First-principles data

Crystal; Symmetry; Case; observed; Theory; Remark; Result
WMoCo6; P-6m2, hexagonal; -; -; PET-OMat-S (machine-learned potential); -; "elastic stiffness coefficient c44 115.3 GPa; ν_H 0.270; aggregate compressional wave velocity V_P 6.034 km s⁻¹; S-wave velocity of the polycrystalline material 3.389 km s⁻¹; θ_D from elastic constants 497.8 K"
Hg5S2Se2Te; R3m, rhombohedral; -; -; PET-OMat-S+D3(BJ) (machine-learned potential); -; elastic stiffness coefficient c44 10.03 GPa
fluorite-type Al2Cu; -; -; Al2Cu (I4/mcm): Poisson's ratio = 0.34, Debye temperature = 402 K (single crystal, from elastic constants, pulse-echo-overlap elastic constants at 4.2 K); PBEsol; -; "elastic stiffness coefficient c44 65.27 GPa; ν_H 0.261; aggregate compressional wave velocity V_P 6.632 km s⁻¹; S-wave velocity of the polycrystalline material 3.770 km s⁻¹; θ_D from elastic constants 497.8 K"
TiIn; P4/mmm; -; -; PET-OMAD-S (machine-learned potential); -; "elastic stiffness coefficient c44 83.56 GPa; ν_H 0.271; aggregate compressional wave velocity V_P 4.790 km s⁻¹; S-wave velocity of the polycrystalline material 2.686 km s⁻¹; θ_D from elastic constants 336.8 K"
Sr2Ag2AsBi; P-6m2, hexagonal; -; -; PET-MAD-S 1.6 (machine-learned potential); -; "elastic stiffness coefficient c44 23.81 GPa; ν_H 0.249; aggregate compressional wave velocity V_P 3.461 km s⁻¹; S-wave velocity of the polycrystalline material 2.000 km s⁻¹; θ_D from elastic constants 218.9 K"
W3MoS12; P4/mmm, tetragonal; -; -; PET-MAD-S 1.6 (machine-learned potential); -; elastic stiffness coefficient c44 14.15 GPa
Ir2NiSi6; P-3m1, trigonal; -; -; PET-OMat-S (machine-learned potential); -; elastic stiffness coefficient c44 39.03 GPa
PbSi5Ge6; P3m1, trigonal; -; -; PET-MAD-S 1.6 (machine-learned potential); -; "elastic stiffness coefficient c44 31.90 GPa; ν_H 0.266; aggregate compressional wave velocity V_P 5.066 km s⁻¹; S-wave velocity of the polycrystalline material 2.861 km s⁻¹; θ_D from elastic constants 333.5 K"
Al2NP; P3m1; -; -; PET-OMat-S (machine-learned potential); -; elastic stiffness coefficient c44 53.93 GPa
HgZnTe2; P63mc; -; -; Stillinger-Weber (force field); -; "elastic stiffness coefficient c44 13.70 GPa; ν_H 0.341; aggregate compressional wave velocity V_P 3.179 km s⁻¹; S-wave velocity of the polycrystalline material 1.562 km s⁻¹; θ_D from elastic constants 166.4 K"
ReCu; P4/mmm, tetragonal; -; -; PBE; -; elastic stiffness coefficient c44 129.2 GPa
Ni2CoPd; P4/mmm; -; -; EAM (force field); -; "elastic stiffness coefficient c44 83.59 GPa; ν_H 0.341; aggregate compressional wave velocity V_P 4.879 km s⁻¹; S-wave velocity of the polycrystalline material 2.397 km s⁻¹; θ_D from elastic constants 349.0 K"
Co3Fe; Pm-3m; -; -; PBE; -; "elastic stiffness coefficient c44 127.8 GPa; maximum local spin moment 2.605 μ_B"
Mn3HgSTe3; P3m1, trigonal; -; -; PET-OMat-S (machine-learned potential); -; elastic stiffness coefficient c44 10.14 GPa
Al4P3As; R3m, rhombohedral; -; -; PET-OMAD-S (machine-learned potential); -; elastic stiffness coefficient c44 35.84 GPa
Ti2AlCu; P4/mmm; -; -; PET-OMat-S (machine-learned potential); -; "elastic stiffness coefficient c44 83.18 GPa; ν_H 0.316; aggregate compressional wave velocity V_P 5.958 km s⁻¹; S-wave velocity of the polycrystalline material 3.089 km s⁻¹; θ_D from elastic constants 415.0 K"
Cd2STe; P3m1, trigonal; -; -; PBEsol; -; "elastic stiffness coefficient c44 11.86 GPa; ν_H 0.367; aggregate compressional wave velocity V_P 3.514 km s⁻¹; S-wave velocity of the polycrystalline material 1.609 km s⁻¹; θ_D from elastic constants 175.1 K"
Pb2SnTiO6; P4/mmm, tetragonal; -; -; MACE-MPA-0 (machine-learned potential); -; elastic stiffness coefficient c44 80.18 GPa
EuZn2PAs; P3m1, trigonal; -; -; SevenNet-0 (machine-learned potential); -; "elastic stiffness coefficient c44 19.93 GPa; ν_H 0.338; aggregate compressional wave velocity V_P 3.805 km s⁻¹; S-wave velocity of the polycrystalline material 1.883 km s⁻¹; θ_D from elastic constants 228.0 K"
Sn4Ge9Si3; P3m1, trigonal; -; -; PET-MAD-S 1.6 (machine-learned potential); -; elastic stiffness coefficient c44 26.92 GPa
Au; I4/mmm; -; -; PBEsol; -; elastic stiffness coefficient c44 45.01 GPa
Ga2PAs; P-4m2; on the lattice of In2PAs; -; PET-OMAD-S+D3(BJ) (machine-learned potential); -; "elastic stiffness coefficient c44 38.71 GPa; ν_H 0.016; aggregate compressional wave velocity V_P 4.196 km s⁻¹; S-wave velocity of the polycrystalline material 2.943 km s⁻¹; θ_D from elastic constants 321.1 K"
In2AlSb3; I-4m2, tetragonal; -; -; PBE; doubtful; "elastic stiffness coefficient c44 27.09 GPa; ν_H 0.277; H_V (empirical estimate) 3.116 GPa; aggregate compressional wave velocity V_P 3.650 km s⁻¹; S-wave velocity of the polycrystalline material 2.027 km s⁻¹; θ_D from elastic constants 206.9 K"
CsCl-type ScPt; -; -; Debye temperature = 227 K (CsCl type, calorimetric, extrapolated to 0 K); PBEsol; -; "elastic stiffness coefficient c44 58.80 GPa; ν_H 0.365; aggregate compressional wave velocity V_P 4.283 km s⁻¹; S-wave velocity of the polycrystalline material 1.974 km s⁻¹; θ_D from elastic constants 255.7 K"
Ag2GaAlS4; I-4; -; -; MACE-MPA-0 (machine-learned potential); -; "elastic stiffness coefficient c44 27.28 GPa; ν_H 0.355; aggregate compressional wave velocity V_P 4.465 km s⁻¹; S-wave velocity of the polycrystalline material 2.118 km s⁻¹; θ_D from elastic constants 253.2 K"
NbVC2; P4/mmm, tetragonal; -; -; MACE-MPA-0 (machine-learned potential); -; "elastic stiffness coefficient c44 142.6 GPa; ν_H 0.259; aggregate compressional wave velocity V_P 8.929 km s⁻¹; S-wave velocity of the polycrystalline material 5.093 km s⁻¹; θ_D from elastic constants 775.0 K"
wurtzite indium phosphide; -; -; -; Vashishta (force field); -; elastic stiffness coefficient c44 30.38 GPa
Mg3Sb2; P-3m1; on the lattice of Mg3Bi2; unstrained Mg3Sb2 (P-3m1): longitudinal speed of sound = 3.794 km/s (polycrystal, resonant ultrasound spectroscopy), transverse speed of sound = 1.984 km/s (polycrystal, resonant ultrasound spectroscopy), Debye temperature = 241 K (single crystal, calorimetric, T^3 term of low-temperature heat capacity); PBEsol; -; "elastic stiffness coefficient c44 9.73 GPa; ν_H 0.339; aggregate compressional wave velocity V_P 3.596 km s⁻¹; S-wave velocity of the polycrystalline material 1.775 km s⁻¹; θ_D from elastic constants 196.5 K"
EuVO2S; P4/mmm, tetragonal; -; -; MACE-MPA-0 (machine-learned potential); -; "elastic stiffness coefficient c44 23.40 GPa; ν_H 0.303; aggregate compressional wave velocity V_P 5.615 km s⁻¹; S-wave velocity of the polycrystalline material 2.985 km s⁻¹; θ_D from elastic constants 397.6 K"
Li4AgBr5; R-3m, rhombohedral; -; -; PET-MAD-S 1.6 (machine-learned potential); -; "elastic stiffness coefficient c44 17.28 GPa; ν_H 0.262; aggregate compressional wave velocity V_P 3.600 km s⁻¹; S-wave velocity of the polycrystalline material 2.045 km s⁻¹; θ_D from elastic constants 244.2 K"
ZrTiC2; P-6m2; -; -; PET-OMAD-S (machine-learned potential); -; "elastic stiffness coefficient c44 188.8 GPa; ν_H 0.217; aggregate compressional wave velocity V_P 8.386 km s⁻¹; S-wave velocity of the polycrystalline material 5.044 km s⁻¹; θ_D from elastic constants 741.0 K"
Th5Sn3; P63/mcm; -; -; r²SCAN; -; "elastic stiffness coefficient c44 32.77 GPa; ν_H 0.284; aggregate compressional wave velocity V_P 3.536 km s⁻¹; S-wave velocity of the polycrystalline material 1.943 km s⁻¹; θ_D from elastic constants 204.6 K"